Calculations on SnAl (No. 187) (lattice parameters set to InSn values) with r2SCAN yield a density of states within about 0.2 eV of the Fermi energy of 0.482 states/eV per atom.

Calculations on ordered In0.5Ga2.5BSb4 (No. 160) with PET-OMat-S (machine-learned potential) yield a lowest zone-center optical phonon frequency (negative if imaginary) of 20.22 cm⁻¹.

With HSE06, we obtain for Cu2Au8Mn (No. 12) a total magnetic moment per atom of 0.41 μ_B/atom.

Calculations on CaRhPtSi2 (I-4m2) with LDA yield a mean atomic volume of 16.2 A^3/atom.

Calculations on CB4Cl6O (No. 160) (shear strain of +4.5% between the [11-20] and [0001] directions) with HSE06+BSE yield a binding energy E_bind of the lowest momentum-direct exciton of 2.462 eV, a lowest bright exciton energy of 3.560 eV and an index of refraction at 589 nm (excitons included) of 1.824.

Calculations on BiCaK (No. 129) with WC yield a formation energy per atom of -0.73 eV atom⁻¹.

Calculations on CuAuPt4Co2 (No. 99) (biaxial ε∥ = -3%, (110) plane) with PBEsol yield a mean atomic volume of 13.5 A^3/atom.

With MACE-MPA-0 (machine-learned potential), we obtain for PdGdMg2 (No. 139) (remark: doubtful) a formation energy per atom of -0.27 eV atom⁻¹.

Calculations on Pt2Ni3Al5 (P2/m) with mBEEF yield a density of states within about 0.2 eV of the Fermi energy of 0.339 states/eV per atom.

Calculations on AgLi2F3 (No. 164) with PBEsol yield a photon energy at which the absorption coefficient reaches 10 μm⁻¹ of 3.667 eV, an optical reflectance for 589 nm light of 9.556 %, a real refractive index (589 nm) of 1.895, an absorption index k at 589 nm of 0.000, a real refractive index (193 nm) of 1.300 and an absorption index k at 193 nm of 0.592.

With PET-OMat-S (machine-learned potential), we obtain for ordered Hg0.5Mg0.5Se0.25Te0.75 (No. 156) a G_VRH of 12.24 GPa, a polycrystalline Young's modulus (Hill) of 32.92 GPa, an elastic constant C11 of 52.94 GPa, an elastic constant C12 of 29.61 GPa, an elastic constant C13 of 23.47 GPa and an elastic constant C33 of 58.96 GPa.

Calculations on Zn2CuAu (No. 59) with r2SCAN yield a mean atomic volume of 14.1 A^3/atom. As measured, Zn2CuAu (Fm-3m) has a volume of 14.38 Å³/atom (diffraction).

With MACE-MPA-0 (machine-learned potential), we obtain for In4Ag3Ni5 (No. 156) (remark: without LO-TO splitting) a highest Γ-point phonon frequency of 187 cm⁻¹.

Calculations on TaAlSi (P3112) with PET-OMat-S (machine-learned potential) yield a compression modulus of 155 GPa.

With SCAN, we obtain for MgCd2SSe2 (Cm) a harmonic mean of the directional hole effective masses of 0.403 mₑ.

With r2SCAN, we obtain for Sn2V3TiGe2 (No. 156) (remark: doubtful) a mean atomic volume of 18.1 A^3/atom.

Calculations on Ni3Sb2 (No. 72) ((001) plane strained biaxially by +2%, remaining dimensions unchanged) with PBEsol yield a density of states within about 0.2 eV of the Fermi energy of 0.481 states/eV per atom, an elastic strain energy of 10.24 meV/atom and a mean in-plane stress σ∥ (positive = tensile) of 4.984 GPa.

With HSE06, we obtain for chalcopyrite copper thiogallate (uniaxially strained by -1% along [110]) a cell length a of 5.332 Å, a lattice parameter c of 10.57 Å, a ρ_calc of 4.362 g/cm^3, an average nearest-neighbour interatomic distance of 2.293 Å, a shortest S–neighbor distance in the first coordination shell of 2.286 Å and a d_max from S to its first coordination shell of 2.319 Å. Experimentally, unstrained CuGaS2 (chalcopyrite, I-42d) has a = 5.36, c = 10.49 Å (298 K). Experimentally, unstrained CuGaS2 (gallite, I-42d) has a density of 4.35 g/cm³ (calculated from X-ray cell).

With rSCAN, we obtain for InRh2Cr (No. 139) (remark: doubtful: it includes the strain energy of another functional's geometry) a formation energy per atom of -0.29 eV atom⁻¹.

With HSE06, we obtain for Ag2Ni (No. 12) (P = 16 GPa) (remark: doubtful: the cell isn't fully relaxed) a mean atomic volume of 14.2 A^3/atom.

Calculations on Zn2PtSi (No. 194) with PET-OMat-S (machine-learned potential) (remark: without LO-TO splitting) yield a highest Γ-point phonon frequency of 330 cm⁻¹.

With LDA, we obtain for Na3InCl6 (R-3) a mean atomic volume of 23.6 A^3/atom.

With PET-OMat-S (machine-learned potential), we obtain for PtNi2 (No. 164) an elastic constant C44 of 82.83 GPa, a Poisson's ratio (Hill) of 0.308, a speed of sound (longitudinal, polycrystalline) of 5.004 km/s, a polycrystalline transverse sound velocity of 2.637 km/s and a Debye temperature ΘD from the average sound velocity of 376.2 K.

With r2SCAN, we obtain for La4Ge2SSe (Cmmm) a mean atomic volume of 29.0 A^3/atom.

With HSE06, we obtain for B7Bi3As2Sb2 (R3m) a theoretical band gap of 0.87 eV.

With PBEsol, we obtain for NiCo3Mn4 (No. 139) a formation energy per atom of 0.03 eV atom⁻¹.

Calculations on In7AlAs8 (Amm2) with PBEsol yield a theoretical band gap of 0.00 eV.

Calculations on caesium lead triiodide (No. 63) with LDA yield a theoretical band gap of 2.23 eV.

With r2SCAN, we obtain for Cd2BeTe2Se (No. 8) a mean atomic volume of 28.9 A^3/atom.

With r2SCAN, we obtain for Al3NiNb2 (No. 194) (biaxial ε∥ = -1.2%, (10-10) plane) a density of states within about 0.4 eV of the Fermi energy of 0.443 states/eV per atom, an elastic strain energy of 5.412 meV/atom and a mean in-plane stress σ∥ (positive = tensile) of -4.814 GPa.

Calculations on zirconium monotelluride (No. 225) with PET-OMAD-S (machine-learned potential) yield a compression modulus of 97 GPa.

With PBEsol+U, we obtain for MnNiCa3O6 (No. 167) ((11-20) plane strained biaxially by -3.6%, remaining dimensions unchanged) (remark: not the ground state) a total magnetic moment per atom of 0.45 μ_B/atom.